DFT results

At the HSE06 hybrid DFT level, Ga1 Ni1 W6 (space group Pm-3, no. 200) (+2.4% biaxial strain parallel to (110)) shows a density of states within about 0.2 eV of the Fermi level of 0.326 states/eV per atom.
According to MS-PBEl, Hf2N (dihafnium nitride) (space group I41/amd, no. 141) has a density of states within about 0.2 eV of the Fermi level of 0.418 states/eV per atom.
According to r2SCAN meta-GGA, Al3 Ni1 Pt2 (space group Fmmm, no. 69) has a density of states within about 0.4 eV of the Fermi level of 0.562 states/eV per atom and an energy relative to the P-4m2 order of 30.80 meV/atom.
At the PET-OMat-S+D3(BJ) (machine-learned potential) level, In2B2Al3P7 (space group R3m) shows a volume of 19.1 Å³ per atom.
According to MACE-MPA-0 (machine-learned potential), Ag1 Co1 (space group P21/m, no. 11) (remark: doubtful) has a volume of 14.6 Å³ per atom.
At the MACE-MPA-0 (machine-learned potential) level, CrN (space group I4/mmm) (-3% uniaxial strain along [100], other dimensions held) shows an energy relative to the unstrained cell of 6.131 meV/atom and a uniaxial stress, positive in tension of -8.676 GPa.
According to r2SCAN meta-GGA, Pb4 S5 Sn1 (space group R-3m, no. 166) has an energy of formation of -0.62 eV per atom.
At the HSEsol level, Pd4Au5 (space group C2/m) shows a density of states within about 0.2 eV of the Fermi level of 0.230 states/eV per atom.
According to DFT (PBEsol), C2 Si1 Ta1 (space group P3m1, no. 156) (-1.6% biaxial strain parallel to (0001)) has a volume of 11.9 Å³ per atom.
At the r2SCAN meta-GGA level, RuAg2O2F4 (space group C2/m) shows a lattice constant a of 9.840 Å, a lattice constant b of 5.717 Å, a lattice constant c of 5.440 Å, a density of 5.380 g/cm³, a mean distance to the nearest neighbour of 1.926 Å and a β of the conventional cell of 121.0 °.
According to r2SCAN meta-GGA, K2FeRuO6 (space group R3m) has a volume of 13.6 Å³ per atom.
According to SevenNet-0 (machine-learned potential), Cd6 S7 Se1 Zn2 (space group P3m1, no. 156) has an elastic constant C44 of 14.16 GPa, a Poisson's ratio (Hill average) of 0.364, a longitudinal speed of sound in a polycrystal of 4.059 km/s, a transverse speed of sound in a polycrystal of 1.878 km/s and an elastic Debye temperature of 215.1 K.
At the MEAM (force field) level, Co1 Fe1 Mn1 Ni1 (space group R3m, no. 160) shows an elastic constant C44 of 57.78 GPa, a Poisson's ratio (Hill average) of 0.337, a longitudinal speed of sound in a polycrystal of 5.711 km/s, a transverse speed of sound in a polycrystal of 2.833 km/s and an elastic Debye temperature of 419.2 K. In the lab, Co1 Fe1 Mn1 Ni1 (Fm-3m) shows a Poisson's ratio of 0.22 (polycrystal).
According to HSE06 hybrid DFT, B20 chromium monogermanide (space group P213, no. 198) (P = 9 GPa) has a net moment of 1.00 μB per atom.
At the MACE-MPA-0 (machine-learned potential) level, Cr1 Hf5 Mn6 (space group Immm, no. 71) shows an energy of formation of -0.11 eV per atom.
According to r2SCAN+SOC, Cr1 Li1 Te2 (space group P-3m1, no. 164) (parallel spins) has a net moment of 0.75 μB per atom.
At the PBEsol+DMFT level, O8 Pd4 Sr1 (space group R-3m, no. 166) (+3% biaxial strain parallel to (0001)) shows a largest lasting moment of a d shell in the paramagnet of 1.461 μB and a largest instantaneous moment of a d shell of 1.606 μB.
According to r2SCAN meta-GGA, Ge4 Mn1 S5 (space group I4, no. 79) ((110)-layered antiferromagnetic order) has a net moment of 0.00 μB per atom.
According to DFT (PBEsol), Cu1 Ni2 Sn1 (space group Pmmn, no. 59) has a volume of 12.8 Å³ per atom. Experimentally, Cu1 Ni2 Sn1 (Fm-3m) has a volume of 13.05 Å³/atom (diffraction).
According to DFT (PBEsol), Pd2Au2Al (space group I4/mmm) has an energy of formation of -0.50 eV per atom.
At the HSE06 hybrid DFT level, Ag1 Gd1 O2 (space group R-3m, no. 166) shows a net moment of 1.75 μB per atom.
At the r2SCAN meta-GGA level, La5AgS8 (space group I-4) (+1.6% biaxial strain in the (100) plane, other dimensions held) shows a mean electron mass of 0.90 electron masses.
At the DFT (PBEsol) level, Cr2 O5 Pb1 (space group P21/m, no. 11) (remark: not the ground state; without LO-TO splitting) shows a top optical phonon of 829 cm⁻¹.
At the DFT (PBEsol) level, V6Cr5Al (space group Immm) shows an energy of formation of -0.10 eV per atom.
At the r2SCAN meta-GGA level, Ba1 Bi1 Cd1 F1 (space group P4/nmm, no. 129) shows a bulk modulus of 40 GPa.
According to evGW0@r2SCAN, Ga1 In1 N6 Y4 (space group C2/m, no. 12) has a computed band gap of 1.92 eV.
According to r2SCAN meta-GGA, Al4 Cu1 Nb5 (space group P4/mmm, no. 123) (+1.6% biaxial strain parallel to (110)) has a volume of 16.4 Å³ per atom.
According to WC, Au1 Bi1 Ge4 Sb4 (space group P2, no. 3) (P = 3 GPa) has a density of states within about 0.2 eV of the Fermi level of 0.451 states/eV per atom.
At the rVV10 level, Nb1 Se6 W2 (space group Cm, no. 8) shows an energy of formation of -0.57 eV per atom.
At the r2SCAN meta-GGA level, Ba2 S6 Sn1 Ti1 (space group P4mm, no. 99) (-0.8% biaxial strain parallel to (001)) shows a lattice constant a of 6.660 Å, a lattice constant c of 5.819 Å, a density of 4.076 g/cm³, a mean distance to the nearest neighbour of 2.517 Å, a shortest distance from Ti to its first shell of neighbours of 2.200 Å and a longest distance from Ti to its first shell of neighbours of 2.416 Å.
At the mBEEF level, CsWSO6 (space group P312) shows a density of states within about 0.2 eV of the Fermi level of 0.229 states/eV per atom.
According to GW (G0W0 from r2SCAN), C34H44 (space group P-1, no. 2) (P = 4.5 GPa) has a computed band gap of 2.73 eV.